{"formula": "KRh2Sb2", "sg": "I4/mmm, no. 139", "xc": "r²SCAN+rVV10", "E_form [eV atom⁻¹]": -0.53}
{"formula": "TiNiSb", "sg": "F-43m", "xc": "DFT (r2SCAN)", "compression modulus [GPa]": 138}
{"formula": "Cs2VF6", "sg": "I4/mmm, no. 139", "xc": "DFT (r2SCAN)", "remark": "the magnetic order is undecided", "magnetic moment [μ_B/atom]": 0.11}
{"formula": "Ra2AcSbO6", "sg": "R-3, no. 148", "xc": "r²SCANh", "calculated direct band gap [eV]": 5.22, "mass density [g cm⁻³]": 8.66}
{"formula": "HgTaS3", "sg": "Cmcm, no. 63", "xc": "rev-vdW-DF2", "magnetic moment [μ_B/atom]": 0.00}
{"formula": "RaBiO3", "sg": "Imma, no. 74", "xc": "DFT (r2SCAN)", "volume [Å³ per atom]": 17.1}
{"formula": "Li13N3S2", "sg": "Amm2, no. 38", "xc": "r²SCAN+rVV10", "E_form [eV atom⁻¹]": -0.76}
{"formula": "FrBHBr3", "sg": "Pnma, no. 62", "xc": "HSE06+D3", "calculated direct band gap [eV]": 5.95, "calculated E_gap with SO coupling [eV]": 5.84, "mass density [g cm⁻³]": 4.60, "formation energy with respect to competing phases [meV/atom]": -21}
{"formula": "CoF4", "sg": "Cmce, no. 64", "xc": "DFT (r2SCAN)", "volume [Å³ per atom]": 12.2}
{"formula": "Li5Mn3O8", "sg": "P2/m, no. 10", "xc": "r²SCAN+U", "mass density [g cm⁻³]": 4.00, "formation energy with respect to competing phases [meV/atom]": 43}
{"formula": "Ti2FeH2", "sg": "I4/mmm", "xc": "DFT (PBE)", "E_form [eV atom⁻¹]": -0.42}
{"formula": "SrTaBO5", "sg": "C2/c, no. 15", "xc": "hybrid DFT (HSE06)", "volume [Å³ per atom]": 11.6}
{"formula": "Tl2Cu2SnSe4", "sg": "P42/mcm, no. 132", "xc": "r²SCAN+rVV10", "modulus of rigidity [GPa]": 9.1, "E [GPa]": 25}
{"formula": "La4O5Se2", "sg": "C2/m", "xc": "G0W0 with spin-orbit coupling", "calculated E_gap [eV]": 2.20}
{"formula": "Fr2KLaCl6", "sg": "R-3, no. 148", "xc": "r²SCAN0", "calculated direct band gap [eV]": 7.46, "mass density [g cm⁻³]": 3.69, "formation energy with respect to competing phases [meV/atom]": 1}
{"formula": "MnFe2O4", "sg": "Imma, no. 74", "xc": "r²SCAN+U", "volume [Å³ per atom]": 11.3, "observed": "MnFe2O4 (Fd-3m): volume 10.96 Å³/atom (diffraction)"}
{"formula": "K2Be5H12", "sg": "P1, no. 1", "case": "spin-unpolarized", "xc": "DFT (r2SCAN)", "E_form [eV atom⁻¹]": -0.20}
{"formula": "Na3BAs2", "sg": "Ibam, no. 72", "xc": "DFT (r2SCAN)", "volume [Å³ per atom]": 25.7}
{"formula": "Rb3NaMo2O8", "sg": "P-3m1, no. 164", "xc": "DFT (r2SCAN)", "volume [Å³ per atom]": 18.3}
{"formula": "Li5Mg2Rh2As3", "sg": "P3m1, no. 156", "xc": "DFT (PBE)", "E_form [eV atom⁻¹]": -0.54}
{"formula": "MnW2O6", "sg": "P42/mnm, no. 136", "xc": "r²SCAN+U", "volume [Å³ per atom]": 11.3}
{"formula": "Y2Se3", "sg": "P-3m1, no. 164", "xc": "r²SCAN+rVV10", "volume [Å³ per atom]": 28.5}
{"formula": "K2Fe2Sn3O10", "sg": "R3, no. 146", "xc": "r²SCAN+U", "mass density [g cm⁻³]": 5.12, "formation energy with respect to competing phases [meV/atom]": 99}
{"formula": "W5C4", "sg": "R-3m, no. 166", "xc": "DFT (r2SCAN)", "magnetic moment [μ_B/atom]": 0.00}